GGA-PBEsol gives GeTaCSn (space group No. 156) (at 6 GPa) a volume of 18 Å^3/atom.
GGA-PBE gives Fe2Co4InAl (space group R-3m) (+3.6% biaxial strain in the (0001) plane) a volume of 13 Å^3/atom.
PW91 predicts that PbTe (space group Pm-3m) has a volume of 32 Å^3/atom. Experimentally, PbTe (Fm-3m) has a volume of 33.90 Å³/atom (diffraction).
optB88-vdW predicts that Cd3PbSe4 (space group No. 160) has a volume of 33 Å^3/atom.
SCAN predicts that Hf2SiRuN4 (space group No. 47) (remark: doubtful) has a volume of 10 Å^3/atom.
PET-OMat-S (machine-learned potential) gives Cd3Y2Al3 (space group P-6m2) a volume of 25 Å^3/atom.
EAM (force field) predicts that WFe (space group Cmmm) has a volume of 14 Å^3/atom.
SevenNet-l3i5 (machine-learned potential) predicts that NbTaLi2O6 (space group No. 225) has a volume of 13 Å^3/atom.
GGA-PBEsol predicts that Zr2GeSiO8 (space group No. 115) (+1.5% isotropic strain within the (100) plane) has a volume of 25 Å^3/atom.
GGA-PBEsol gives Nb3AlC2 (space group P63/mmc) a volume of 13 Å^3/atom.
GGA-PBEsol predicts that WTiO5 (space group No. 6) (-1% isotropic strain within the (001) plane) has a volume of 12 Å^3/atom.
MACE-MPA-0 (machine-learned potential) predicts that Mo3W4 (space group No. 12) has a volume of 16 Å^3/atom.